[DFT-r2SCAN] cubic Ba3NSb in Pm-3m, in the unit cell of Sr3NSb (remark: without LO-TO splitting): top zone-centre optical mode = 147 cm⁻¹
[SevenNet-0+D3(BJ) (machine-learned potential)] trigonal ordered Mg0.5Cd0.5Se0.75Te0.25 in P3m1, +3.6% biaxial strain parallel to (0001), zero out-of-plane strain (remark: without LO-TO splitting): top zone-centre optical mode = 272 cm⁻¹
[DFT-PBEsol] trigonal Sc2AlN3 in P-3m1, +1.6% [0001] uniaxial strain, lateral dimensions fixed (remark: without LO-TO splitting): top zone-centre optical mode = 686 cm⁻¹
[DFT-PBEsol] tetragonal HfSe2 in I41/amd (remark: without LO-TO splitting): top zone-centre optical mode = 205 cm⁻¹
[PET-MAD-S 1.6 (machine-learned potential)] t-Te, -1% biaxial strain parallel to (0001) (remark: without LO-TO splitting): top zone-centre optical mode = 137 cm⁻¹ [expt.: unstrained Te (crystalline tellurium, P3121): highest zone-centre phonon 142 cm⁻¹ (Raman scattering)]
[PET-OMat-S (machine-learned potential)] orthorhombic Mn2CoNi5 in Pmmm (remark: without LO-TO splitting): top zone-centre optical mode = 286 cm⁻¹
[DFT-PBE] cubic MgCd2 in Fd-3m (remark: without LO-TO splitting): top zone-centre optical mode = 213 cm⁻¹
[DFT (LDA)] MgCd2S2Se in P3m1, -2.4% biaxial strain in the (11-20) plane (remark: without LO-TO splitting): top zone-centre optical mode = 365 cm⁻¹
[PET-OMat-S (machine-learned potential)] monoclinic ordered Hf0.5Ti0.5WSi2 in Pm (remark: without LO-TO splitting): top zone-centre optical mode = 434 cm⁻¹
[MACE-MPA-0+D3(BJ) (machine-learned potential)] trigonal ordered Mg0.75Zn0.25Se in P3m1 (remark: without LO-TO splitting): top zone-centre optical mode = 332 cm⁻¹
[DFT-PBEsol] Pb2SnTiO6 in I4mm (remark: without LO-TO splitting): top zone-centre optical mode = 780 cm⁻¹
[PET-OMat-S (machine-learned potential)] VNbCN in P3m1 (remark: without LO-TO splitting): top zone-centre optical mode = 694 cm⁻¹
[PET-MAD-S 1.6 (machine-learned potential)] orthorhombic Nb2CuAl in Pmmm, +2% biaxial strain parallel to (001) (remark: without LO-TO splitting): top zone-centre optical mode = 330 cm⁻¹
[DFT-PBE] tetragonal PbTiO3 in P4mm, -1.2% uniaxial strain along [100] (remark: without LO-TO splitting): top zone-centre optical mode = 751 cm⁻¹ [expt.: unstrained PbTiO3 (tetragonal perovskite, P4mm): highest zone-centre phonon 626.8 cm⁻¹ (ceramic, 300 K, unpolarised Raman)]
[PBEsol+D3(BJ)] tetragonal LiBeAs in P4/nmm, +0.75% biaxial strain parallel to (110) (remark: without LO-TO splitting): top zone-centre optical mode = 583 cm⁻¹
[MACE-MPA-0 (machine-learned potential)] tetragonal GdC2 (remark: not the ground state; without LO-TO splitting): top zone-centre optical mode = 1645 cm⁻¹